{"formula": "BiIrPb2O6", "sg": "R-3, #148", "xc": "r2SCAN", "remark": "without LO-TO splitting", "top optical phonon [cm-1]": 633}
{"formula": "MnCr2", "sg": "Cmcm, #63", "case": "+1.6% biaxial strain parallel to (010)", "xc": "PBEsol", "remark": "without LO-TO splitting", "top optical phonon [cm-1]": 329}
{"formula": "L10 CuAu", "case": "under uniaxial strain of -1.6% in the [001] direction", "xc": "PET-OMat-S (machine-learned potential)", "remark": "without LO-TO splitting", "top optical phonon [cm-1]": 188}
{"formula": "CuRhZrSi2", "sg": "I-4m2, #119", "xc": "PET-OMat-S (machine-learned potential)", "remark": "without LO-TO splitting", "top optical phonon [cm-1]": 493}
{"formula": "CoB", "sg": "P-6m2", "xc": "r2SCAN", "remark": "without LO-TO splitting", "top optical phonon [cm-1]": 575}
{"formula": "AsFCl2", "sg": "Cm, #8", "case": "1.5 GPa", "xc": "r²SCAN+D3(BJ)", "remark": "doubtful: it relaxed to a cell whose proportions differ from the given one's by over 8%; without LO-TO splitting", "top optical phonon [cm-1]": 566}
{"formula": "Mn2MgP2", "sg": "P-3m1, #164", "xc": "r2SCAN", "remark": "doubtful; without LO-TO splitting", "top optical phonon [cm-1]": 361}
{"formula": "Sn2PtS4Se2", "sg": "C2/m", "case": "+1% biaxial strain in the (100) plane, other dimensions held", "xc": "rVV10", "remark": "without LO-TO splitting", "top optical phonon [cm-1]": 295}
{"formula": "Zn4AuZr", "sg": "P6/mmm, #191", "case": "+0.8% biaxial strain parallel to (11-20)", "xc": "r2SCAN", "remark": "without LO-TO splitting", "top optical phonon [cm-1]": 223}
{"formula": "Ga2C", "sg": "P6_3/mmc, #194", "xc": "PBEsol", "remark": "without LO-TO splitting", "top optical phonon [cm-1]": 515}
{"formula": "Ga2FeTe4", "sg": "P-42m, #111", "case": "under uniaxial strain of -3.6% in the [001] direction", "xc": "r2SCAN", "remark": "not the ground state; without LO-TO splitting", "top optical phonon [cm-1]": 226}
{"formula": "PbCdF6", "sg": "R-3, #148", "case": "(0001) biaxial strain, ε∥ = +3%, ε⊥ = 0", "xc": "PBEsol", "remark": "without LO-TO splitting", "top optical phonon [cm-1]": 522}
{"formula": "Co2TiP2", "sg": "P-3m1, #164", "xc": "HSE06", "remark": "without LO-TO splitting", "top optical phonon [cm-1]": 431}
{"formula": "Cu3Mg2S4Te", "sg": "R3m, #160", "case": "under uniaxial strain of +1.5% in the [0001] direction", "xc": "PBEsol", "remark": "without LO-TO splitting", "top optical phonon [cm-1]": 397}
{"formula": "BeCd2MgSSe3", "sg": "Pm, #6", "xc": "PBEsol", "remark": "without LO-TO splitting", "top optical phonon [cm-1]": 440}
{"formula": "Rb2CN2", "sg": "C2/m", "xc": "PBEsol", "remark": "without LO-TO splitting", "top optical phonon [cm-1]": 2010}
{"formula": "chalcopyrite zinc tin arsenide", "sg": "I-42d, #122", "case": "under uniaxial strain of -0.8% in the [001] direction", "xc": "PBEsol", "remark": "without LO-TO splitting", "top optical phonon [cm-1]": 239}
{"formula": "CdBa3O4", "sg": "Cmmm, #65", "xc": "PBEsol", "remark": "without LO-TO splitting", "top optical phonon [cm-1]": 441}
{"formula": "Sc2SeTe", "sg": "R-3m", "xc": "LDA", "remark": "without LO-TO splitting", "top optical phonon [cm-1]": 267}
{"formula": "MgGa2Se4", "sg": "R-3m", "xc": "r²SCAN+D3(BJ)", "remark": "without LO-TO splitting", "top optical phonon [cm-1]": 331}
{"formula": "TaP (tantalum phosphide)", "sg": "I4_1md, #109", "case": "-0.8% biaxial strain parallel to (001)", "experiment": "unstrained TaP (I41md): highest zone-centre phonon = 411 cm⁻¹ (single crystal, Raman at room temperature)", "xc": "vdW-DF2", "remark": "without LO-TO splitting", "top optical phonon [cm-1]": 384}
{"formula": "SnBeBaO4", "sg": "Cm, #8", "xc": "r2SCAN", "remark": "without LO-TO splitting", "top optical phonon [cm-1]": 814}
{"formula": "GaSbO4 (gallium antimonate)", "sg": "F-43m, #216", "xc": "MACE-MPA-0 (machine-learned potential)", "remark": "without LO-TO splitting", "top optical phonon [cm-1]": 928}
{"formula": "MnNa3H6", "sg": "R-3, #148", "case": "(11-20) biaxial strain, ε∥ = -3.6%, ε⊥ = 0", "xc": "CHGNet 0.3.0 (machine-learned potential)", "remark": "without LO-TO splitting", "top optical phonon [cm-1]": 2025}
{"formula": "CuC2NH2Br", "sg": "P-1, #2", "case": "-2.4% biaxial strain parallel to (010)", "xc": "r²SCAN+D3(BJ)", "remark": "without LO-TO splitting", "top optical phonon [cm-1]": 3193}
{"formula": "NaNO2", "sg": "Imm2", "case": "at 5 GPa", "experiment": "NaNO2 (Imm2) at ambient pressure: highest zone-centre phonon = 1327 cm⁻¹ (powder, Raman)", "xc": "PBEsol+D3", "remark": "without LO-TO splitting", "top optical phonon [cm-1]": 1344}
{"formula": "LiNaNb2S6", "sg": "Pmm2", "xc": "SevenNet-l3i5 (machine-learned potential)", "remark": "without LO-TO splitting", "top optical phonon [cm-1]": 506}
{"formula": "PdAuTiMg", "sg": "F-43m, #216", "xc": "rVV10", "remark": "without LO-TO splitting", "top optical phonon [cm-1]": 259}
{"formula": "PbBa2F6", "sg": "Immm, #71", "case": "-0.8% biaxial strain parallel to (010)", "xc": "optB88-vdW", "remark": "without LO-TO splitting", "top optical phonon [cm-1]": 320}
{"formula": "Ni4TeS3", "sg": "Pm", "case": "+1.5% uniaxial strain along [100]", "xc": "r²SCAN+rVV10", "remark": "without LO-TO splitting", "top optical phonon [cm-1]": 361}
{"formula": "alpha-tin monosulfide", "sg": "Pnma, #62", "case": "-1.5% biaxial strain parallel to (001)", "xc": "r2SCAN", "remark": "without LO-TO splitting", "top optical phonon [cm-1]": 297}
{"formula": "1T-tantalum disulfide", "sg": "P-3m1, #164", "experiment": "TaS2 (2H, P63/mmc): highest zone-centre phonon = 404 cm⁻¹ (single crystal, 300 K, Raman spectroscopy)", "xc": "optB88-vdW", "remark": "without LO-TO splitting", "top optical phonon [cm-1]": 367}